MgCN2 (magnesium cyanamide) in R-3m, uniaxial [11-20] strain of -3%, laterally clamped / HSE06+BSE / E_b (lowest direct exciton): 1.633 eV / refractive index at λ = 589 nm from the Bethe–Salpeter equation: 1.929
BaSnF6 (barium hexafluorostannate) in R-3m, fixed BaIrF6 cell / HSE06+BSE / E_b (lowest direct exciton): 2.070 eV / lowest bright exciton energy: 6.265 eV / refractive index at λ = 589 nm from the Bethe–Salpeter equation: 1.595
MgGeF6 (magnesium hexafluorogermanate) in Fm-3m, fixed MgTiF6 cell / G0W0+BSE / E_b (lowest direct exciton): 2.669 eV / lowest bright exciton energy: 8.925 eV / refractive index at λ = 589 nm from the Bethe–Salpeter equation: 1.353
Li2O (lithia) in P42/mnm, under biaxial strain of -3.6% in the (110) plane, other dimensions fixed / HSE06+BSE / E_b (lowest direct exciton): 0.660 eV / refractive index at λ = 589 nm from the Bethe–Salpeter equation: 1.840; vs experiment: unstrained Li2O (antifluorite (C1), Fm-3m): refractive index 1.644 (at 589 nm)
TlInSeCl6 in I-4 / G0W0+BSE / E_b (lowest direct exciton): 0.462 eV / refractive index at λ = 589 nm from the Bethe–Salpeter equation: 2.243
anatase TiO2 in I41/amd, +1.5% uniaxial strain along [110] / HSE06+BSE / E_b (lowest direct exciton): 0.361 eV / lowest bright exciton energy: 3.551 eV / refractive index at λ = 589 nm from the Bethe–Salpeter equation: 2.584; vs experiment: TiO2 (I41/amd): exciton binding 0.18 eV (for the direct exciton, relative to the direct gap, at 20 K, by photoemission and ellipsometry, on an n-doped single crystal); unstrained TiO2 (anatase, I41/amd): refractive index 2.5 (rounded value)
β-barium hexafluorozirconate, under biaxial strain of +3% in the (001) plane, other dimensions fixed / G0W0+BSE / E_b (lowest direct exciton): 2.495 eV / lowest bright exciton energy: 8.582 eV / refractive index at λ = 589 nm from the Bethe–Salpeter equation: 1.532
InVO4 (indium vanadate) in Pnc2, fixed InNbO4 cell / HSE06+BSE / E_b (lowest direct exciton): 0.824 eV / refractive index at λ = 589 nm from the Bethe–Salpeter equation: 2.501
CsZnTlF4 in I4mm / G0W0+BSE / E_b (lowest direct exciton): 0.921 eV / lowest bright exciton energy: 5.979 eV / refractive index at λ = 589 nm from the Bethe–Salpeter equation: 1.751
Rb2KTlCl4 in P2/m / HSE06+BSE / E_b (lowest direct exciton): 0.967 eV / lowest bright exciton energy: 4.137 eV / refractive index at λ = 589 nm from the Bethe–Salpeter equation: 1.894
ZrO2 in P42/nmc / HSE06+BSE / E_b (lowest direct exciton): 0.450 eV / lowest bright exciton energy: 5.365 eV
KLi2F3 in Immm, -1.6% biaxial strain in the (010) plane / G0W0+BSE / E_b (lowest direct exciton): 1.744 eV / lowest bright exciton energy: 10.23 eV / refractive index at λ = 589 nm from the Bethe–Salpeter equation: 1.413
KY2NbO6 in R3 / HSE06+BSE / E_b (lowest direct exciton): 1.365 eV / lowest bright exciton energy: 4.341 eV / refractive index at λ = 589 nm from the Bethe–Salpeter equation: 2.086
CH3Cl in Cmc21, at 3 GPa / HSE06+BSE / E_b (lowest direct exciton): 2.311 eV / refractive index at λ = 589 nm from the Bethe–Salpeter equation: 1.806
Rb2HfBr6 in I4/m / HSE06+BSE / E_b (lowest direct exciton): 1.276 eV / lowest bright exciton energy: 3.501 eV / refractive index at λ = 589 nm from the Bethe–Salpeter equation: 2.087
ZnTa2O6 (zinc tantalate) in C2/m, fixed CdTa2O6 cell / HSE06+BSE / E_b (lowest direct exciton): 0.733 eV / lowest bright exciton energy: 5.041 eV / refractive index at λ = 589 nm from the Bethe–Salpeter equation: 2.158